[PET-OMat (a learned potential that was trained on PBE), at its own relaxed structure and not DFT's] rutile-type OsO2: formation energy from the elements = -0.88 eV atom⁻¹ [measured: formation enthalpy -295 kJ/mol (tetragonal, 298 K)]
[HSE] CaBi2 (#63): formation energy from the elements = -0.59 eV atom⁻¹
[AM05] cotunnite-type PbBr2: formation energy from the elements = -0.89 eV atom⁻¹ [measured: formation enthalpy -278.7 kJ/mol (standard enthalpy quoted from a thermochemical table)]
[MS2] C14 NbMn2: formation energy from the elements = -0.11 eV atom⁻¹ [measured: formation enthalpy -45.04 kJ/mol (C14 Laves, MgZn2-type, 298 K, drop isoperibolic calorimetry in Ni bath)]
[HSE06+D3] PbVO2(SeO3)F (#61): formation energy from the elements = -1.71 eV atom⁻¹
[r²SCAN] EuB6 (#221): formation energy from the elements = -0.55 eV atom⁻¹
[HSE06+D3] α-GaAsO4: formation energy from the elements = -1.59 eV atom⁻¹ [measured: formation enthalpy -240.6 kcal/mol (298 K)]
[r2SCAN+U] alpha-MnSO4: formation energy from the elements = -1.85 eV atom⁻¹ [measured: formation enthalpy -254.6 kcal/mol, or -1.8401 eV/atom (298 K, evaluated from literature data)]
[r2SCAN0] wolframite-type MgMoO4 (#13): formation energy from the elements = -2.43 eV atom⁻¹ [measured: MgMoO4 (C2/m): formation enthalpy -329.9 kcal/mol (298 K)]
[PBE+D3] AlB2-type LuB2 (#191): formation energy from the elements = -0.76 eV atom⁻¹
[r2SCAN0] Hg7InS6Cl5 (#2): formation energy from the elements = -0.66 eV atom⁻¹
[HSE06+D3] Ba2GdInSe5 (#36): formation energy from the elements = -1.92 eV atom⁻¹
[r2SCAN+rVV10, corrected for spin-orbit coupling] URu2Si2 (I4/mmm): formation energy from the elements = -0.81 eV atom⁻¹
[rVV10] hexagonal Laves phase CaMg2: formation energy from the elements = -0.12 eV atom⁻¹ [measured: formation enthalpy -39.7 kJ/mol (C14)]
[optB86b-vdW] CeB4 (#127): formation energy from the elements = -0.64 eV atom⁻¹
[AM05] D024 TiPd3: formation energy from the elements = -0.68 eV atom⁻¹ [measured: formation enthalpy -260 kJ/mol]